Calculations on NbTaNa$_{2}$O$_{6}$ (R3, No. 146) with HSE06@PBE yield a computed band gap of 4.61 eV.
With DFT-PBEsol, we obtain for ZnO(10-10) surface (film thickness 5.6 Å) a computed band gap of 1.28 eV. Experiment gives bulk ZnO (hexagonal, P63mc) a band gap of 3.3 eV.
With DFT-PBEsol, we obtain for the (010) surface of Y2Sc3N5 (Immm) (4.6 Å film) a computed band gap of 0.45 eV.
Calculations on a (100)-cut slab of TiZrSi$_{2}$ (thickness: approx. 8 Å, indexing: ordered cell, substitution: Ta for outermost Ti) with WC yield a computed band gap of 0.00 eV.
With DFT-PBEsol, we obtain for bcc Fe(111) surface (film thickness 9.7 Å) a computed band gap of 0.00 eV. As measured, bulk Fe (Im-3m) has a band gap of 0 eV (a metal, no gap).
With HSE06@PBE, we obtain for the (11-20) surface of InGaS3 (R3c) (9.5 Å film) a computed band gap of 1.92 eV. In the lab, bulk InGaS3 (P61) shows a band gap of 2.73 eV (imaging spectroscopic ellipsometry).
Calculations on Co2RuAl3 (P-3m1) with PW91 yield a computed band gap of 0.00 eV.
With hybrid DFT (HSE06), we obtain for rock salt YbS (remark: 4f levels left out) a computed band gap of 3.02 eV. Measurements on YbS (Fm-3m) find a band gap of 1.1 eV.
With r²SCAN+D3(BJ), we obtain for Al(001) surface (film thickness 16.1 Å) a computed band gap of 0.00 eV. In the lab, bulk Al (Fm-3m) shows a band gap of 0 eV (a metal, no gap).
With DFT (r2SCAN), we obtain for SnCSi$_{10}$ (Cm, No. 8) a computed band gap of 0.00 eV.
Calculations on In$_{3}$P$_{2}$As (I-4m2, No. 119) with HSE03 yield a computed band gap of 0.71 eV.
With PBE+D3(BJ), we obtain for a two-dimensional crystal of 3R-MoS$_{2}$ (R3m, No. 160) (3L) a computed band gap of 1.00 eV.
Calculations on Ni$_{2}$AsSb(11-20) surface (P-6m2, No. 187) (film thickness 5.6 Å) with DFT-PBEsol yield a computed band gap of 0.00 eV.
Calculations on ZrGeSi(010) surface (Fdd2, No. 43) (film thickness 9.1 Å) with DFT-PBE yield a computed band gap of 0.00 eV.
With DFT-PBE, we obtain for a two-dimensional crystal of InTe (R3m, No. 160) (1 layer thick) a computed band gap of 1.69 eV. In the lab, InTe (P63/mmc) shows a band gap of 1.8 eV (film, 2 layers, scanning tunnelling spectroscopy).
With PBE0@PBE, we obtain for Y$_{2}$Si$_{3}$N$_{4}$O$_{3}$ melilite(100) surface (film thickness 3.8 Å) a computed band gap of 4.61 eV.